Experiment gives Ag2NbP2S8 (Pnma) a volume of 20.92 Å³/atom (diffraction). Within DFT (PBE), orthorhombic Ag2NbP2S8 (space group #62) is found to have a volume per atom of 22.3 A^3/atom.

In experiments on TiB2 (P6/mmm), the volume is 8.59 Å³/atom (diffraction). Within PBE+D3, AlB2-type titanium diboride is found to have a volume per atom of 8.3 A^3/atom.

When B3Ba5FO9 (Pnma) is measured, the volume is 16.12 Å³/atom (293 K, diffraction). Within PBE0, orthorhombic B3Ba5FO9 (space group #62) is found to have a volume per atom of 16.3 A^3/atom.

In the lab, BiSeI (Pnma) shows a volume of 32.34 Å³/atom (293 K, diffraction). Within HSEsol, orthorhombic bismuth selenide iodide (space group #62) is found to have a volume per atom of 32.4 A^3/atom.

In the lab, BPO4 (I-4) shows a volume of 10.38 Å³/atom (diffraction). Within r2SCANh, cristobalite-type boron orthophosphate is found to have a volume per atom of 10.4 A^3/atom.

In the lab, LiMnPO4 (Pnma) shows a volume of 10.81 Å³/atom (diffraction). Within r2SCANh, orthorhombic lithium manganese(II) phosphate (space group #62) is found to have a volume per atom of 10.6 A^3/atom.

In the lab, ErSi (Cmcm) shows a volume of 20.52 Å³/atom (diffraction). orthorhombic erbium monosilicide (space group #63) was studied in HSEsol, where its volume per atom equals 20.3 A^3/atom.

orthorhombic yttrium tritelluride (space group #63) was studied in DFT-LDA, where its volume per atom equals 28.3 A^3/atom.

In the lab, PbCrO4 (P21/c) shows a volume of 14.67 Å³/atom (diffraction). Within r2SCAN meta-GGA, crocoite (lead(II) chromate) is found to have a volume per atom of 14.7 A^3/atom.

In the lab, Y (P63/mmc) shows a volume of 33.79 Å³/atom (diffraction). alpha-yttrium was studied in DFT-LDA, where its volume per atom equals 29.9 A^3/atom.

Experiment gives SnSe2 (P-3m1) a volume of 25.74 Å³/atom (diffraction). Within PBE0, 1T-stannic selenide (space group #164) is found to have a volume per atom of 29.4 A^3/atom.

Experimentally, Cu2CdSnSe4 (I-42m) has a volume of 24.26 Å³/atom (diffraction). Within r2SCAN+D3, stannite copper cadmium tin selenide (space group #121) is found to have a volume per atom of 24.1 A^3/atom.